{"compound": "Na2GeO3", "space_group": "Cmc21, orthorhombic", "method": "HSE06 hybrid DFT", "calculated least direct gap [eV]": 5.19}
{"compound": "BiCN2F", "space_group": "Pmmm, orthorhombic", "method": "HSE06 hybrid DFT", "calculated least direct gap [eV]": 2.16, "density [g/cm³]": 4.70, "energy above competing phases [meV/atom]": 275}
{"compound": "IrReAs2Te2", "space_group": "P21", "method": "HSE06 hybrid DFT", "calculated least direct gap [eV]": 1.09, "calculated band gap with spin-orbit coupling [eV]": 0.92}
{"compound": "6H-PbI2", "space_group": "P3m1", "method": "HSE06 hybrid DFT", "calculated least direct gap [eV]": 2.94, "observed": "PbI2 (P-3m1): band gap 2.32 eV (298 K, direct)"}
{"compound": "V2O5", "space_group": "P4/nmm, tetragonal", "method": "r2SCAN+rVV10", "calculated least direct gap [eV]": 1.17, "observed": "V2O5 (Pmmn): smallest direct gap 2.3 eV (powder, diffuse reflectance)"}
{"compound": "BiNaF6", "space_group": "R-3, rhombohedral", "method": "HSE06 hybrid DFT", "calculated least direct gap [eV]": 5.39}
{"compound": "TaBi2O5F", "space_group": "Pca21, orthorhombic", "method": "HSE06 hybrid DFT", "calculated least direct gap [eV]": 3.96, "calculated band gap with spin-orbit coupling [eV]": 3.37}
{"compound": "PtZnTeO6", "space_group": "P321, trigonal", "method": "r2SCAN meta-GGA", "calculated least direct gap [eV]": 1.98}
{"compound": "Tl4BaV2O8", "space_group": "Cm", "method": "r2SCAN+rVV10", "calculated least direct gap [eV]": 2.93}
{"compound": "anti-Ruddlesden-Popper Na4OI2", "method": "HSE06 hybrid DFT", "calculated least direct gap [eV]": 3.74}
{"compound": "BaSbO3", "space_group": "P-1, triclinic", "method": "HSE06 hybrid DFT", "calculated least direct gap [eV]": 3.05, "calculated band gap with spin-orbit coupling [eV]": 2.18, "observed": "BaSbO3 (breathing-distorted cubic perovskite, Fm-3m): smallest direct gap 2.54 eV (powder, 300 K, diffuse reflectance spectroscopy)"}
{"compound": "AlB2P3O12", "space_group": "P1", "method": "r2SCAN meta-GGA", "calculated least direct gap [eV]": 7.12}
{"compound": "PaLiO3", "space_group": "R3c, rhombohedral", "method": "HSE06 hybrid DFT", "calculated least direct gap [eV]": 5.27}
{"compound": "1T'''-MoS2", "method": "HSE06 hybrid DFT", "calculated least direct gap [eV]": 1.01}
{"compound": "orthorhombic perovskite YLaO3", "method": "HSE06 hybrid DFT", "calculated least direct gap [eV]": 6.33}
{"compound": "Ca2CdP2", "space_group": "Cmc21", "method": "HSE06 hybrid DFT", "calculated least direct gap [eV]": 2.04, "density [g/cm³]": 3.54, "energy above competing phases [meV/atom]": -46, "observed": "optical gap 1.98 eV (at an unstated temperature, by optical measurements)"}